WGe2 (I4/mmm), +0.75% uniaxial strain along [100] / optB88-vdW / atomic volume: 15.6 Å3/atom
AsNbZr (P4/nmm, #129) / PET-OMAD-S (machine-learned potential) / atomic volume: 17.9 Å3/atom
CdRu2Al3 (P4/mmm) / DFT-PBEsol / atomic volume: 14.8 Å3/atom
Cs4Li2Na2Se3Te (Fmm2, #42), pressurized to 1.5 GPa / DFT (r2SCAN) / atomic volume: 31.2 Å3/atom
Al4CrCu4W3 (I4mm, #107) / BEEF-vdW / atomic volume: 14.2 Å3/atom
chalcopyrite copper gallium diselenide, (100) in-plane biaxial strain of -0.5% / r2SCAN+D4 / atomic volume: 21.4 Å3/atom [experimental value: unstrained CuGaSe2 (I-42d): volume = 21.76 Å³/atom (293 K, diffraction)]
YHS2 (Pmn21) / MACE-MPA-0+D3(BJ) (machine-learned potential) / atomic volume: 20.8 Å3/atom
Al2TaW (Cmmm, #65) / SevenNet-0 (machine-learned potential) (remark: doubtful: it relaxed to a cell whose proportions differ from the given one's by over 8%) / atomic volume: 16.1 Å3/atom
BaCa2P2 (P-3m1) / hybrid DFT (HSE06) / atomic volume: 30.8 Å3/atom
Al3InNP3 (P3m1, #156) / GFN1-xTB (tight binding) / atomic volume: 20.6 Å3/atom
ClPo (C2/m, #12) / DFT (LDA) (remark: doubtful: it relaxed to a cell whose proportions differ from the given one's by over 8%) / atomic volume: 27.9 Å3/atom
C2Ge2Si5Sn (R3m, #160) / vdW-DF3-opt1 / atomic volume: 17.5 Å3/atom
Au2Se3Si (Imm2, #44) / r2SCAN+SOC / atomic volume: 24.3 Å3/atom
PbSSeSn (P2/m, #10) / hybrid DFT (HSE06) / atomic volume: 27.1 Å3/atom
CuGePSe (R3m, #160) / DFT (r2SCAN) / atomic volume: 20.3 Å3/atom
In3NbO4 (Imm2, #44) / DFT (r2SCAN) / atomic volume: 18.9 Å3/atom
AgAsCu2O4 (Pmn21, #31) / DFT (r2SCAN) / atomic volume: 12.5 Å3/atom
AlAuZr (P63/mmc, #194) / DFT-PBEsol / atomic volume: 17.9 Å3/atom
Cu2O6RbSc3 (C2/m, #12) / LDA+U / atomic volume: 13.3 Å3/atom
Ta3Pt (Pm-3n) / hybrid DFT (HSE06) / atomic volume: 17.2 Å3/atom
OTi3 (Cmmm, #65) / DFT-PBEsol / atomic volume: 13.0 Å3/atom [experimental value: OTi3 (P-31c): volume = 13.72 Å³/atom (diffraction)]
Gd3OSc (Pm-3m, #221), (001) in-plane biaxial strain of +2.4% / DFT-PBEsol (remark: not the ground state) / atomic volume: 23.1 Å3/atom
AuO3V (Cm, #8) / DFT-PBEsol / atomic volume: 15.8 Å3/atom
F4InMgRb (I4mm, #107) / rev-vdW-DF2 / atomic volume: 16.8 Å3/atom